DFT results

Formula  Space group  Theory  Remark  Result  experimental value
Pt1 S4 Sn1  #10  r2SCAN meta-GGA  doubtful: the gap is so narrow that the bands may be crossed or inverted  calculated minimum vertical band gap 0.195 eV  -
P1 Sr1 Zn1  #12  r2SCAN meta-GGA  -  formation energy from the elements -0.89 eV atom⁻¹  -
Hf1 Li3 Ti2  #123  PET-OMat-S (machine-learned potential)  -  formation energy from the elements 0.47 eV atom⁻¹  -
C2 Li1 O2  #12  HSE06 hybrid DFT  without LO-TO splitting  maximum zone-center phonon frequency (no LO-TO splitting) 1903 1/cm  -
TiTa2NbC4  P4/mmm  SevenNet-l3i5 (machine-learned potential)  -  elastic stiffness c44 129.1 GPa; ν_VRH 0.260; longitudinal sound velocity vl (polycrystalline) 7.144 km/s; polycrystalline shear wave velocity 4.072 km/s; elastic Debye temperature θD 604.6 K  -
In1 Zn2  #12  r2SCAN meta-GGA  -  D(E) averaged from about 0.2 eV below to about 0.2 eV above EF 0.274 states/eV per atom  -
Al1 Li1 S2  #164  DD-r2SCANH  -  calculated minimum vertical band gap 4.969 eV  -
NaLiBe2Bi2  P-3m1  AM05  -  calculated minimum vertical band gap 0.440 eV  -
MoGeSi  I4mm  MACE-MPA-0 (machine-learned potential)  without LO-TO splitting  maximum zone-center phonon frequency (no LO-TO splitting) 317 1/cm  -
wolframite-type GaTaO4  -  DFT (PBEsol)  -  lowest zone-center optical phonon frequency (negative if imaginary) 113.3 1/cm; ε∞ (isotropic average) 5.076; mean long-wavelength refractive index 2.253  -
příbramite (CuSbSe2)  Pnma  PET-OMAD-S (machine-learned potential)  -  formation energy from the elements -0.20 eV atom⁻¹  formation enthalpy -98.49 kJ/mol (powder, 298 K, EMF)
Cu3 K1 S1 Se1  #156  HSE03  -  effective mass of electrons 0.47 m0  -